Calculated properties

According to r²SCAN+rVV10, Fr4SnPo2Se (space group Cmc2_1) has an E_f of -0.95 eV/atom.

At the r²SCAN+U level, EuIrC2 (space group Amm2) shows a total-energy difference between valence configurations (trivalent minus divalent) of 0.14 eV per ion and a volume reduction of the trivalent state relative to the divalent state of 8.4 %.

At the G0W0 from r²SCAN (with r²SCAN's spin-orbit coupling added) level, BiAu3I6 (space group P312) shows a calculated direct bandgap Eg,dir (G0W0 with SOC) of 2.15 eV and a calculated energy of the minimum direct gap above Eg in G₀W₀ with SO coupling of 0.03 eV.

At the G0W0 from r²SCAN level, double perovskite Ba2LuTaO6 shows a minimum direct G0W0 band gap (r2SCAN starting point) of 5.56 eV and a minimum direct gap minus fundamental gap from G0W0 on top of r2SCAN of 0.03 eV.

According to r²SCAN+rVV10, Ba3AsI3 (space group P2_1/m) has an E_f of -1.87 eV/atom.

At the r2SCAN meta-GGA level, Be2BPN4 (space group I-4) shows an E_f of -1.19 eV/atom.

At the DFT (PBE) level, NaMn3O6 (space group Cm) shows an E_f of -1.70 eV/atom.

At the PBE0 level, vaterite LuBO3 (space group C2/c) shows an E_f of -3.23 eV/atom.

According to r2SCAN meta-GGA, K2(AsF6)F (space group C2/m) has a net magnetic moment μ of 0.00 μ_B/atom.

At the HSE06 hybrid DFT level, Ra2BiTaO6 (space group Cm) shows a calculated E_gap of 3.26 eV.

At the r²SCAN+U level, NiPO4 (space group Cmcm) shows a net magnetic moment μ of 0.44 μ_B/atom.

At the r2SCAN meta-GGA level, La2CoNiI (space group P-6m2) shows an E_f of -0.67 eV/atom.

According to G0W0 from r²SCAN, Cs2NaInH6 (space group P-3m1) has a calculated minimum direct gap minus fundamental gap from G0W0, excluding exciton binding of 0.26 eV.

At the r2SCAN meta-GGA level, WOCl4 (space group I4) shows a V/N of 25.2 Å3/atom. In experiments on it, the volume is 23.94 Å³/atom (diffraction).

At the r²SCAN+rVV10 level, Cu2GaTe3 (space group Imm2) shows an E_f of -0.24 eV/atom.

According to r2SCAN meta-GGA, NaLu(SO4)2 (space group P21/m) has an E_f of -2.21 eV/atom.

At the GW (G0W0 from r²SCAN) level, K2NaAlAs2 (space group Ibam) shows a calculated E_gap of 2.32 eV.

At the r²SCAN+rVV10 level, TlGaTe2 (space group I4/mcm) shows a compression modulus of 29 GPa.

According to r2SCAN meta-GGA, Tl5Mo6Te8 (space group Amm2) (no spin) has a D_calc of 7.24 g/cm³, a cohesive energy Ec of 3.60 eV/atom and a density of states at the Fermi level of 0.244 per eV per atom.

According to r²SCAN+rVV10, Rb2O (space group P-3m1) has an E_f of -1.09 eV/atom. In experiments on Rb2O (Fm-3m), the formation enthalpy is -339 kJ/mol (298 K).

According to r2SCAN meta-GGA, Sr3Bi2Mn2O9 (space group Imm2) has a D_calc of 6.62 g/cm³, a ΔE vs. competing phases of 62 meV per atom, a cohesive energy Ec of 4.88 eV/atom and a density of states at the Fermi level of 0.09 per eV per atom.

According to HSE06 hybrid DFT, Ca2AlSbO6 (space group P2_1/c) has a calculated E_gap of 5.14 eV.

At the r2SCAN meta-GGA level, ScAlSi (space group F-43m) shows a net magnetic moment μ of 0.00 μ_B/atom.

At the r2SCAN meta-GGA level, EuNi2Ir3 (space group P6/mmm) shows a compression modulus of 209 GPa.

At the r²SCAN+U level, LiMo4O8 (space group P2) shows a D_calc of 6.02 g/cm³.

According to r²SCAN, at 300 K with vibrations, BaSiF6 (space group R-3m) has an equilibrium volume at 300 K (r2SCAN + phonons) of 13.33 Å3/atom. Experiment gives BaSiF6 (R-3m) a volume of 13.08 Å³/atom (diffraction).

According to r2SCAN meta-GGA, UTiO4 (space group C2/c) has a net magnetic moment μ of 0.00 μ_B/atom.

According to r2SCAN meta-GGA, NaAl2PS6 (space group I4/mcm) has a compression modulus of 19 GPa.

According to r²SCANh, TiBO3 (space group C2/c) has a site magnetic moment (max.) of 0.74 μ_B, a spontaneous magnetization of 0.25 T and a magnetic energy difference ΔE = E_other − EFM (lowest-energy other order) of 0.0 meV per magnetic atom.

At the r2SCAN meta-GGA level, YbCuAs (space group P6_3/mmc) (no spin) shows a V/N of 19.1 Å3/atom.

According to r²SCAN+U, Fe8B12O29 (space group P-43m) has an E_f of -2.20 eV/atom.

According to r2SCAN meta-GGA, rocksalt GdAs has a modulus of rigidity (G) of 55 GPa and a modulus of elasticity in tension of 133 GPa.